DFT results

wolframite indium niobate was studied in HSE06, where its volume equals 12.0 Å³/atom. Experimentally, it has a volume of 11.96 Å³/atom (diffraction).

Within PBEsol, HgCd2Mg2Te5 (R3m, #160) is found to have a volume of 34.0 Å³/atom.

Within WC, Sn2Cd2AsP3 (C2, #5) is found to have a volume of 25.7 Å³/atom.

WB2 (R-3m) was studied in PET-OMAD-S (machine-learned potential), where its volume equals 9.4 Å³/atom. When WB2 (P6/mmm) is measured, the volume is 8.03 Å³/atom (diffraction).

Within Stillinger-Weber (force field), Hg5S4Te (I-4m2, #119) is found to have a volume of 26.6 Å³/atom.

Within vdW-DF3-opt1, In3Zn3Co3Zr2Hf (Imm2, #44) is found to have a volume of 15.8 Å³/atom.

beryllium selenide (P4/nmm, #129) was studied in LDA, where its volume equals 17.6 Å³/atom.

digallium tritelluride (C2/m, #12) was studied in rVV10, where its volume equals 32.3 Å³/atom.

Sr2LaNbO6 (I4/m) was studied in r2SCAN, where its volume equals 15.2 Å³/atom.

CuPt-ordered AlGaAs2 (-0.75% biaxial strain in the (0001) plane) was studied in r2SCAN, where its volume equals 22.6 Å³/atom.

Within PET-OMAD-S (machine-learned potential), InB3N3As (R3m, #160) is found to have a volume of 10.0 Å³/atom.

Within r2SCAN+SOC, CuZrHf4 (P4/mmm, #123) is found to have a volume of 20.6 Å³/atom.